First-principles data

Cr2B9P13 in R3m by HSE → calculated min. direct gap 0.83 eV, calculated density 3.44 g/cm³
LiCuO2 in Pnma by PBE0 → calculated min. direct gap 3.71 eV, calculated density 3.42 g/cm³
RbLiSe in P4/nmm by HSE → calculated min. direct gap 3.44 eV, calculated energy gap including spin-orbit interaction 3.24 eV
AgCu4I5 in I-4 by HSE → calculated min. direct gap 2.54 eV
Ca2Si3O8 in P2_1/c by HSE → calculated min. direct gap 6.22 eV, calculated density 2.67 g/cm³, signed distance to the hull of all other phases (positive above) 67 meV/atom
cubic hafnium tungstate by r²SCAN → calculated min. direct gap 4.47 eV
Sr3YScO6 in R-3c by HSE → calculated min. direct gap 5.31 eV, calculated energy gap including spin-orbit interaction 5.24 eV
Hg5(SO4)S4 in P1 by HSE → calculated min. direct gap 2.59 eV
gadolinium orthoborate (GdBO3) in R-3c by HSE → calculated min. direct gap 6.85 eV
HgCd3S4 in P-43m by HSE → calculated min. direct gap 1.66 eV
Cs3KAu4 in P4/mmm by HSE → calculated min. direct gap 1.27 eV, calculated energy gap including spin-orbit interaction 0.39 eV
Cs2MgCl4 in I4/mmm by HSE → calculated min. direct gap 6.53 eV
Cs4PtSn9 in P2/c by r²SCAN+rVV10 → calculated min. direct gap 1.52 eV
Ag3SbO4 in P4122 by HSE → calculated min. direct gap 1.46 eV, calculated energy gap including spin-orbit interaction 1.04 eV
YAg5Te4 in C2/c by r²SCAN+rVV10 → calculated min. direct gap 1.10 eV
Y12O11(O2)7 in P1 by HSE → calculated min. direct gap 4.38 eV
zinc metavanadate (ZnV2O6) in Pbcn by HSE → calculated min. direct gap 3.52 eV [expt.: ZnV2O6 (C2/m): smallest direct gap = 2.6 eV (powder, diffuse reflectance)]
Hg3Te2Se in C2 by r²SCANh → calculated min. direct gap 1.56 eV, calculated density 8.27 g/cm³, signed distance to the hull of all other phases (positive above) 32 meV/atom
Y2TeO6 in P42/mnm by HSE → calculated min. direct gap 4.74 eV
MgBePtO4 in Pnma by r²SCAN → calculated min. direct gap 2.83 eV
Pb5O8 in R-3m by HSE → calculated min. direct gap 2.67 eV, calculated density 8.64 g/cm³ [expt.: Pb5O8 (phase not stated): density = 9.514 g/cm³ (tetragonal)]
CaMgS2 in R-3m by HSE → calculated min. direct gap 4.77 eV
SrScGaGeO6 in P2_1/c by HSE → calculated min. direct gap 5.44 eV, calculated energy gap including spin-orbit interaction 5.44 eV
CuFeSiS4 in I-4 by HSE → calculated min. direct gap 2.01 eV
NaLiMgGeSe4 in I-4 by HSE → calculated min. direct gap 3.28 eV, calculated energy gap including spin-orbit interaction 2.90 eV
cupric chromate (CuCrO4) in Imma by r²SCAN+U+rVV10 → calculated min. direct gap 1.83 eV
GeOsS in Pmn2_1 by HSE → calculated min. direct gap 1.76 eV, calculated energy gap including spin-orbit interaction 1.31 eV
Cs6SiTeF8 in Fm-3m by HSE → calculated min. direct gap 3.45 eV
Mg2CdO3 in P-3m1 by HSE → calculated min. direct gap 3.87 eV
Zn3H2O2 in P-4m2 by r²SCAN → calculated min. direct gap 2.73 eV
cubic scandium(III) nitride by HSE → calculated min. direct gap 2.01 eV [expt.: smallest direct gap = 2.1 eV (rock-salt)]
tricalcium tungstate (Ca3WO6) in P2_1/c by HSE → calculated min. direct gap 4.90 eV